Simulation summary

AlSiTe (R-3m) by r²SCAN+D4 → bulk modulus B_0 31 GPa
cubic Gd3InO6 (Ia-3) by DFT (r2SCAN) → bulk modulus B_0 144 GPa
tetragonal ordered Ta0.2Nb0.8C (I4/m) by DFT (r2SCAN) → bulk modulus B_0 318 GPa
orthorhombic Co2Ni (Pnma) by DFT (r2SCAN) → bulk modulus B_0 218 GPa
triclinic Tl3GeTe3 (P-1) by DFT (r2SCAN) → bulk modulus B_0 15 GPa
rhombohedral BiSbSeBr (R-3m) by r²SCAN+rVV10 → bulk modulus B_0 24 GPa
monoclinic LiHf3Si3 (C2/m) by DFT (r2SCAN) → bulk modulus B_0 136 GPa
monoclinic Al5As3S3 (Cm) by DFT (r2SCAN) → bulk modulus B_0 55 GPa
eta-AuSn4 (Ccce) by DFT (r2SCAN) → bulk modulus B_0 61 GPa
rhombohedral In2Te2S (R3m) by r²SCAN+rVV10 → bulk modulus B_0 28 GPa
MoP2 (Cmc21) by DFT (r2SCAN) → bulk modulus B_0 182 GPa; vs lab value: bulk modulus = 238 GPa (equation-of-state fit to compression data)
zircon-type scandium phosphate (I41/amd) by DFT (r2SCAN) → bulk modulus B_0 171 GPa